Computed values

At the LAK level, zinc blende GaAs shows a ν_VRH of 0.215, an empirically estimated Vickers hardness of 7.117 GPa, a longitudinal wave velocity of the polycrystalline aggregate of 5.081 km s⁻¹, a shear sound speed (polycrystalline) of 3.062 km s⁻¹ and a Debye temperature from elastic wave velocities of 350.0 K. Experimentally, it has a Poisson's ratio of 0.24, a Vickers hardness of 7.5 GPa (sphalerite, 50 g load), a longitudinal speed of sound of 5.24 km/s, a transverse speed of sound of 3.35 km/s (single crystal, 300 K, piezoelectrically active shear mode) and a Debye temperature of 345 K (zincblende, 0 K, from elastic constants).
According to MACE-MPA-0 (machine-learned potential), Hf2TaGeO8 in Pmm2 (at 3 GPa) has an atomic volume of 11 Å³/atom.
At the PBE+U level, CaMnCo4O8 in F-43m shows a ΔEf of -1.7 eV/atom.
At the GGA-PBE level, an atomically thin sheet of CoIrCl6 (+2.25% biaxial strain in its plane) shows an electron affinity of 5.5 eV.
According to LDA, AuAg7InSn in Pm (+1.6% uniaxial strain along [001]) has a density of states within about 0.2 eV of the Fermi energy of 0.314 states/eV per atom.
At the GGA-PBEsol level, RuFe2Pd in P4/mmm (at 8 GPa) (remark: doubtful) shows an atomic volume of 12 Å³/atom.
According to GGA-PBEsol, GaCuInO4 in R3m (at 7.5 GPa) has a density of states within about 0.2 eV of the Fermi energy of 0.307 states/eV per atom, a spin polarization P close to the Fermi level of -84.61 % and a maximum site-projected spin moment of 0.619 μ_B.
At the HSE level, BiMn2ScO6 in R3 (-1.6% biaxial strain in the (0001) plane) shows a maximum site-projected spin moment of 4.346 μ_B.
At the GGA-PBEsol level, BeO in Fm-3m shows a direction-averaged optical dielectric constant of 3.695, a static refractive index n(0) averaged over directions of 1.922 and an extraordinary minus ordinary refractive index of 0.000. Experiment gives BeO (bromellite, P63mc) a size of the birefringence of 0.015 (at 589 nm). Experiment gives BeO (hexagonal, P63mc) a refractive index of 1.72 (at 589 nm). Experiment gives BeO (wurtzite, P63mc) an electronic permittivity of 2.95.
At the LDA level, ZnSiN2 in P3m1 (+1.2% biaxial strain in the (0001) plane) shows a wavenumber of the lowest-lying optical phonon at the Brillouin zone centre (negative if imaginary) of 164.5 1/cm.
According to GGA-PBEsol, KBSi2O6 in P212121 (+3% uniaxial strain along [001]) has an atomic volume of 13 Å³/atom. In experiments on unstrained KBSi2O6 (P212121), the volume is 12.23 Å³/atom (diffraction).
At the LDA level, Pb5C3Ge2 in P3m1 (at 1 GPa) shows a density of states within about 0.2 eV of the Fermi energy of 0.223 states/eV per atom.